First-principles data

* tetragonal BiSi2TaO8 (#119): GGA-PBE cell length a 6.867 Å, unit-cell edge length c 6.012 Å, ρ_calc 6.725 g/cm3, mean nearest-neighbor separation 1.748 Å, minimum atomic pair distance r_min 1.640 Å
* Bi3SbTe6 (Pm): PBE+D3(BJ) cell length a 7.552 Å, b 4.356 Å, unit-cell edge length c 10.40 Å, ρ_calc 7.575 g/cm3, mean nearest-neighbor separation 3.065 Å, conventional-cell β 104.0 degrees
* alpha-calcium pentafluoroaluminate (#15), point defect Ge_Al, 1 out of 4: GGA-PBE cell length a 8.920 Å, b 6.461 Å, unit-cell edge length c 7.591 Å, average of the 6 shortest interatomic distances from the doping site 2.013 Å, volume change per atom 3.746 %
* hexagonal GST124: GGA-PBE cell length a 4.324 Å, unit-cell edge length c 39.45 Å, ρ_calc 6.447 g/cm3, mean nearest-neighbor separation 3.022 Å, minimum atomic pair distance r_min 2.988 Å; vs lab value: a = 4.25, c = 41 Å (selected-area electron diffraction), density = 6.467 g/cm³ (stable, layered, calculated from lattice parameters)
* tetragonal GeSi2N4 (#122): GGA-PBE cell length a 6.584 Å, unit-cell edge length c 6.680 Å
* ZrPtS4 (P3m1), Cl substituting for S (site 2 of 4), 6.25% Cl: PBE+D3(BJ) cell length a 3.575 Å, unit-cell edge length c 11.03 Å, average of the 3 shortest interatomic distances from the doping site 2.650 Å, volume change per atom -0.091 %
* trigonal GaAl5N6 (#157): GGA-PBEsol cell length a 5.409 Å, unit-cell edge length c 5.024 Å, ρ_calc 3.766 g/cm3, mean nearest-neighbor separation 1.895 Å, minimum atomic pair distance r_min 1.885 Å
* triclinic NbWMo2S8 (#1): PBE+D3(BJ) cell length a 3.192 Å, b 5.535 Å, unit-cell edge length c 12.36 Å
* trigonal Pb3GeSi3C5 (#156), point defect Bi_Pb (site 1 of 3), 1 out of 9: GGA-PBE cell length a 3.562 Å, unit-cell edge length c 17.93 Å, average of the 4 shortest interatomic distances from the doping site 2.308 Å, volume change per atom 0.561 %
* monoclinic RuNiSi4 (#12): GGA-PBEsol cell length a 12.43 Å, b 3.803 Å, unit-cell edge length c 6.944 Å, ρ_calc 5.529 g/cm3, mean nearest-neighbor separation 2.323 Å, conventional-cell β 95.12 degrees
* triclinic Co3Ni2Si10 (#2), point defect Au_Ni, 1 out of 4: GGA-PBE cell length a 3.833 Å, b 6.647 Å, unit-cell edge length c 8.653 Å, average of the 8 shortest interatomic distances from the doping site 2.531 Å, volume change per atom 3.464 %
* orthorhombic CaMn2O4 (#70), point defect Ge_Mn, 1 out of 8: GGA-PBE cell length a 7.072 Å, b 9.139 Å, unit-cell edge length c 10.54 Å, average of the 4 shortest interatomic distances from the doping site 1.923 Å, volume change per atom 0.088 %
* rhombohedral CaZnO2 (#166): r2SCAN meta-GGA cell length a 3.222 Å, unit-cell edge length c 30.90 Å, ρ_calc 4.930 g/cm3, mean nearest-neighbor separation 2.246 Å, minimum atomic pair distance r_min 2.196 Å
* monoclinic magnesium metasilicate (#12), point defect Al_Si, 16.7% Al substitution: GGA-PBEsol cell length a 10.73 Å, b 2.809 Å, unit-cell edge length c 6.326 Å, mean distance between the dopant and the closest atom 1.774 Å, volume change per atom 0.598 %
* triclinic Si6Ge3CSn2 (#1): GGA-PBEsol cell length a 6.697 Å, b 6.699 Å, unit-cell edge length c 6.721 Å
* trigonal ordered Ga0.5Al0.5N (#156), point defect C_N (next to 1 Al and 3 Ga), 1 out of 16: GGA-PBEsol cell length a 3.146 Å, unit-cell edge length c 10.27 Å, average of the 4 shortest interatomic distances from the doping site 1.953 Å, volume change per atom 0.792 %
* trigonal HfPt2SeTe5 (#156): PBE+D3(BJ) cell length a 3.971 Å, unit-cell edge length c 16.71 Å
* monoclinic tantalum diarsenide (#12), -0.8% biaxial strain in the (010) plane: GGA-PBEsol cell length a 9.270 Å, b 3.390 Å, unit-cell edge length c 7.693 Å; vs lab value: TaAs2 (monoclinic NbAs2-type, C2/m): a = 9.338, b = 3.385, c = 7.757 Å (single crystal, 300 K, single-crystal X-ray diffraction, on the paper's own axes)
* trigonal PtPd3Te4Se4 (#156), point defect S_Se (site 2 of 4), 1 out of 12: GGA-PBE cell length a 3.945 Å, unit-cell edge length c 20.24 Å, average of the 3 shortest interatomic distances from the doping site 2.506 Å, volume change per atom -0.500 %
* monoclinic Al4P2AsSb (#6): GGA-PBE cell length a 7.027 Å, b 4.055 Å, unit-cell edge length c 7.039 Å
* Mg2ZnO3 (P-3m1): GGA-PBEsol cell length a 2.997 Å, unit-cell edge length c 7.308 Å
* tetradymite-type Sb2SeTe2, point defect P_Te, biaxial ε∥ = +2% on (0001), 7.14% P: PBE+D3(BJ) cell length a 4.272 Å, unit-cell edge length c 28.31 Å, average of the 3 shortest interatomic distances from the doping site 2.659 Å, volume change per atom -1.218 %
* monoclinic WGeSi (#8): GGA-PBE cell length a 12.74 Å, b 3.285 Å, unit-cell edge length c 8.066 Å, conventional-cell β 129.2 degrees
* fcc cadmium: GGA-PBE cell length a 4.513 Å, ρ_calc 8.124 g/cm3, mean nearest-neighbor separation 3.191 Å, average bond length from Cd to its 12 closest atoms 3.191 Å; vs lab value: Cd (P63/mmc): density = 8.64 g/cm³ (given as specific gravity)
* ZrPI, 2D sheet: GGA-PBEsol cell length a 3.838 Å, height difference Δz between the highest and lowest atoms 3.250 Å
* hexagonal ZrMoN2 (#187): GGA-PBE cell length a 3.650 Å, unit-cell edge length c 4.451 Å, ρ_calc 6.958 g/cm3, mean nearest-neighbor separation 2.107 Å, minimum atomic pair distance r_min 2.107 Å
* monoclinic Sc2InN3 (#12): DFT-LDA cell length a 10.54 Å, b 3.185 Å, unit-cell edge length c 9.040 Å, ρ_calc 5.997 g/cm3, mean nearest-neighbor separation 2.204 Å, conventional-cell β 115.7 degrees
* hexagonal potassium phosphide (#194): DFT-LDA cell length a 5.490 Å, unit-cell edge length c 9.704 Å; vs lab value: a = 5.691, c = 10.05 Å (Na3As type)
* orthorhombic FeNiB2 (#38): GGA-PBE cell length a 2.995 Å, b 2.913 Å, unit-cell edge length c 7.349 Å, ρ_calc 7.052 g/cm3, mean nearest-neighbor separation 1.963 Å, minimum atomic pair distance r_min 1.819 Å
* rhombohedral Hf3Si3N8 (#146), point defect C_N (next to 3 Si), 6.25% C substitution: GGA-PBE cell length a 9.346 Å, unit-cell edge length c 6.702 Å, average of the 3 shortest interatomic distances from the doping site 1.912 Å, volume change per atom 1.222 %
* orthorhombic silver selenide (#19): GGA-PBEsol cell length a 4.504 Å, b 6.917 Å, unit-cell edge length c 7.338 Å, ρ_calc 8.563 g/cm3, mean nearest-neighbor separation 2.618 Å, minimum atomic pair distance r_min 2.610 Å; vs lab value: a = 4.336, b = 7.072, c = 7.779 Å (powder, 300 K, synchrotron XRD, on the paper's own axes), density = 8.2 g/cm³ (orthorhombic)
* triclinic TaNbW2S8 (#1), point defect Bi_W (site 2 of 2), 1 out of 4: PBE+D3(BJ) cell length a 3.332 Å, b 5.738 Å, unit-cell edge length c 12.42 Å, average of the 6 shortest interatomic distances from the doping site 2.666 Å, volume change per atom 5.478 %